When CdI2-type hafnium diselenide (+1.12% shear strain between [11-20] and [1-100]) is calculated with evGW@r²SCAN, the theoretical band-gap energy is 1.51 eV. When unstrained HfSe2 (1T octahedral layered, P-3m1) is measured, the band gap is 1.13 eV.

When ReCoGe [P-62m] is calculated with PBEsol, the theoretical band-gap energy is 0.00 eV.

When C2H6Hg [P2_1/c] (at 2 GPa) is calculated with HSE06+D3, the theoretical band-gap energy is 5.24 eV.

We ran revPBE0 on PbHgZn2Se4 [P3m1] and found that its theoretical band-gap energy is 2.34 eV.

When USn [P4/mmm] is calculated with optB86b-vdW, the theoretical band-gap energy is 0.00 eV.

When γ''-NbNi3 [I4/mmm] (-1.5% biaxial strain in the (001) plane) is calculated with WC, the theoretical band-gap energy is 0.00 eV.

When Na2InH5 [P4/mmm] is calculated with HSE06, the theoretical band-gap energy is 1.48 eV.

We ran r2SCAN on ZnMg4S2Se3 [I-4m2] and found that its theoretical band-gap energy is 3.18 eV.

When Hf3VCo4 [P4/mmm] (+2% biaxial strain in the (001) plane, other dimensions held) is calculated with HSE06, the theoretical band-gap energy is 0.00 eV.

When Ba3Sr5Ti8O24 [P4/mmm] (+1.5% biaxial strain in the (110) plane) is calculated with PBEsol, the theoretical band-gap energy is 1.72 eV.

When Sr4Pd8Bi3Sb [Fmm2] (+3% biaxial strain in the (010) plane, other dimensions held) is calculated with r²SCAN+SOC, the theoretical band-gap energy is 0.00 eV.

When InGa3Tl4Se8 [P3m1] is calculated with optPBE-vdW, the theoretical band-gap energy is 0.00 eV.

We ran HSE06 on Pb4SSe2Te [F222] and found that its theoretical band-gap energy is 0.53 eV.

When PtTe5 [Cmmm] is calculated with HSE03, the theoretical band-gap energy is 0.00 eV.

When MgPb3Se4 [P-43m] is calculated with GW (G₀W₀@r²SCAN), the theoretical band-gap energy is 1.46 eV.

When GeSi3C3Sn [P3m1] is calculated with M06-SX, the theoretical band-gap energy is 0.00 eV.

When Pb4S2SeTe [I-42m] (on the lattice of Hg4S2SeTe) is calculated with HSE06, the theoretical band-gap energy is 0.00 eV.

When Mg2Zn3S2Te3 [R3m] (-3% uniaxial strain along [1-100]) is calculated with HSE06, the theoretical band-gap energy is 1.48 eV.

When SrPb2SnTe3S [Pm] (+2% uniaxial strain along [100]) is calculated with B3LYP, the theoretical band-gap energy is 1.60 eV.

We ran DD-RSH-CAM on Cs3InF6 [I4/mmm] and found that its theoretical band-gap energy is 10.39 eV.

We ran HSE12s+SOC on fergusonite lutetium niobate [C2/c] (+2% uniaxial strain along [010], other dimensions held) and found that its theoretical band-gap energy is 5.61 eV.

When C28H24N2O4S4 [P-1] is calculated with r²SCAN+D3(BJ) (remark: doubtful: the cell isn't fully relaxed), the theoretical band-gap energy is 1.26 eV.

We ran HLE17 on Ti3WCo2Ge3 [Amm2] and found that its theoretical band-gap energy is 0.00 eV.

When Hf2Al2NbN5 [R-3m] is calculated with HSE06, the theoretical band-gap energy is 0.00 eV.

We ran HSE06 on Ag2CdSnTe4 [I-42m] (-2% uniaxial strain along [001]) and found that its theoretical band-gap energy is 0.58 eV.

We ran LDA on Fe7Ni [Pmmm] (-1.5% biaxial strain in the (001) plane) and found that its theoretical band-gap energy is 0.00 eV.

When Ti4CoGa3 [P4/mmm] is calculated with LDA, the theoretical band-gap energy is 0.00 eV.

We ran PBEsol on chalcopyrite silver indium sulfide (+1.5% biaxial strain in the (001) plane) and found that its theoretical band-gap energy is 0.23 eV. Experimentally, unstrained AgInS2 (chalcopyrite, I-42d) has a band gap of 1.9 eV.

We ran DSH on KClF6 [R-3m] (+1.6% biaxial strain in the (11-20) plane) and found that its theoretical band-gap energy is 7.08 eV.

When RbSeO4 [P-1] is calculated with HSE06, the theoretical band-gap energy is 5.44 eV.

We ran HSE06 on Cd2Be4Se3Te3 [P3m1] and found that its theoretical band-gap energy is 1.28 eV.

We ran HSE06 on MnTe2 [Cmce] (-1.6% biaxial strain in the (001) plane) and found that its theoretical band-gap energy is 0.00 eV.